C5H7N3OS2 (P-1): calculated and measured properties

Volume
- calculated, r2SCAN+rVV10: 10.2 Å³/atom
- lab: 10.95 Å³/atom (293 K, diffraction)